| crystal | space group | case | experiment | theory | remark | result |
|---|---|---|---|---|---|---|
| Co6AlGe | P4/mmm, tetragonal | neutral antisite aluminum on the cobalt sublattice (Al_{Co}) (site 3 of 3), 32-atom host supercell | - | DFT-PBEsol | - | mean density of states in a window of roughly ±0.4 eV centred on E_F 1.219 states/eV per atom; spin polarization near E_F -64.27 %; net spin magnetisation per cell 28.95 μ_B; max. atomic spin moment m_s 1.587 μ_B |
| Hf3Ti2S4Se6 | - | niobium atom occupying a titanium lattice site (Nb_{Ti}) (next to 1 S and 5 Se) in a sheet, on 1 of 4 sublattice sites | - | rMS-RPBEl | - | work function Φ 5.2 eV |
| Ni2Se3S | C2/m | sheet, 1 layer | - | r2SCAN+D3(BJ) | - | E_f -0.2 eV/atom |
| Mo2NiAl9 | P1 | neutral Al vacancy (site 5 of 5), 36-atom cell | - | DFT (r2SCAN) | doubtful: the average over energy may be far from the value at the Fermi level itself, and can even change the other way | mean density of states in a window of roughly ±0.4 eV centred on E_F 0.528 states/eV per atom |
| Sc5GeTe5 | C2/m, monoclinic | (100) face, 12.1 Å thick film | - | DFT (r2SCAN) | - | work function Φ 4.0 eV |
| W3VS7Se | Pm, monoclinic | neutral sulfur vacancy defect (Va_{S}) (site 2 of 7), 24-atom host supercell | - | r2SCAN+D3(BJ) | - | mean density of states in a window of roughly ±0.4 eV centred on E_F 0.307 states/eV per atom |
| Pu2TaRh9 | P-3m1 | - | - | PET-OMat-S (machine-learned potential) | - | E_f -0.3 eV/atom |
| iron difluoride | C2/m, monoclinic | (110) face, 9.2 Å thick film | - | HISS | not the ground state; doubtful: this k-mesh is coarse for a metal | ionization potential 6.2 eV |
| GaB4As5 | Imm2, orthorhombic | - | - | DFT-PBEsol | doubtful: the gap is so narrow that the bands may be inverted | directionally averaged hole effective mass (harmonic mean) 0.268 m_0 |
| VNi2Zn | P4/mmm, tetragonal | - | - | HISS | - | theoretical electronic band gap 0.0 eV |
| AuCuSeS3 | P21/m, monoclinic | (001) face, 7.6 Å thick film | - | DFT-PBEsol | - | theoretical minimum direct band gap 0.940 eV |
| Mg3LaRh8 | Cm, monoclinic | neutral rhodium vacancy defect (Vac_{Rh}) (site 2 of 4), 36-atom host supercell | - | hybrid DFT (HSE06) | - | mean density of states in a window of roughly ±0.4 eV centred on E_F 0.539 states/eV per atom |
| Cd4ZnTe5 | I-4, tetragonal | - | Cd4ZnTe5 (alloy, F-43m): band gap 1.57 eV (300 K, optical transmission cut-on) | hybrid DFT (HSE06) | - | theoretical electronic band gap 1.6 eV |
| niobium hemicarbide | P-3m1, trigonal | silver atom occupying a niobium lattice site (Ag_{Nb}), on 1 of 18 sublattice sites | - | DFT (r2SCAN) | - | mean density of states in a window of roughly ±0.4 eV centred on E_F 0.393 states/eV per atom |
| Bi2O2BrI | P4mm, tetragonal | 2D sheet, 2 ML | - | r2SCAN+D3(BJ) | - | directionally averaged hole effective mass (harmonic mean) 0.476 m_0 |
| nickel monoselenide | P42/mnm, tetragonal | (110) face, 9.1 Å thick film | - | DFT (r2SCAN) | - | mean distance to the closest neighbouring atom 2.226 Å; vertical distance between the film's topmost and bottommost nuclei 8.341 Å; shortest interatomic distance 2.195 Å |